Crystal	Space group	System	Method	Remark	Maximum zone-center phonon frequency (no LO-TO splitting) [cm^-1]	expt.
Bi2 Ca1 Mn2	P3̄m1	-	r2SCAN meta-GGA	not the ground state; without LO-TO splitting	178	-
In4P3Sb	Amm2	+1.5% biaxial strain in the (100) plane, other dimensions held	r2SCAN meta-GGA	without LO-TO splitting	295	-
Co2NiCu3Sn6	R-3	at 12 GPa	PET-OMAD-S (machine-learned potential)	without LO-TO splitting	303	-
alpha-Bi₂SeO₅	Aem2	-0.8% biaxial strain in the (100) plane	PET-OMat-S+D3(BJ) (machine-learned potential)	without LO-TO splitting	779	-
ordered Hg₀.₆Zn₀.₄Te	I4̄m2	+2.4% uniaxial strain along [001], other dimensions held	BEEF-vdW	doubtful: the differences between the cells may be largely numerical noise or rounding; without LO-TO splitting	163	-
Bi1 Ge2 Sb1 Se5	Cm	+1% uniaxial strain along [100], other dimensions held	r2SCAN meta-GGA	without LO-TO splitting	209	-
ordered Ge₀.₅Si₂.₅C	Pmm2	+1.2% uniaxial strain along [100]	r2SCAN meta-GGA	without LO-TO splitting	668	-
CsIO3	R3m	-	DFT-LDA	without LO-TO splitting	644	-
Bi1 In2 S6 Sb1	Pmn2₁	-	DFT (PBEsol)	without LO-TO splitting	311	-
Mg1 S4 Sb1 Zn2	I4̄2m	-	PET-OMat-S (machine-learned potential)	without LO-TO splitting	321	-
ScTe	P63/mmc	-	r2SCAN meta-GGA	without LO-TO splitting	218	-
wurtzite Si₀.₅Ge₀.₅	-	-	DFT (PBEsol)	without LO-TO splitting	404	Si0.5Ge0.5 (diamond-type random alloy, Fd-3m): highest zone-centre phonon 490 cm⁻¹ (film, 300 K, Raman scattering)
hexagonal MnPtGa	-	-	PET-OMat-S (machine-learned potential)	without LO-TO splitting	235	-
As1 K1 O5 Zr1	C2/c	-	r2SCAN meta-GGA	without LO-TO splitting	906	-
MgCd5S6	Cm	-3.6% biaxial strain in the (010) plane	DFT (PBEsol)	without LO-TO splitting	354	-
MnCo2Ge	Fm-3m	-0.8% uniaxial strain along [111]	HSE06 hybrid DFT	without LO-TO splitting	286	-
TaNi5Al4	P4/mmm	-	HSEsol	without LO-TO splitting	350	-
C3 Ge1 Si4	P4̄3m	at 6 GPa	DFT (PBEsol)	without LO-TO splitting	676	-
HgNi	Pm-3m	on the lattice of AuNi	r2SCAN meta-GGA	without LO-TO splitting	214	-
ordered Mg₀.₁₂₅Zn₀.₈₇₅S₀.₈₇₅Se₀.₁₂₅	P3m1	-	r2SCAN meta-GGA	without LO-TO splitting	402	-
ScYN2	P2/m	-	DFT (PBEsol)	without LO-TO splitting	624	-
ZrTi2SSe5	P3m1	-	r²SCAN+D3(BJ)	without LO-TO splitting	333	-
ordered LiMg₀.₅Zn₀.₅H₃	R3	at 6 GPa	r2SCAN meta-GGA	without LO-TO splitting	1582	-
ordered In₀.₂₅Ga₀.₂₅Al₀.₅Sb	P4̄m2	-	r2SCAN meta-GGA	without LO-TO splitting	329	-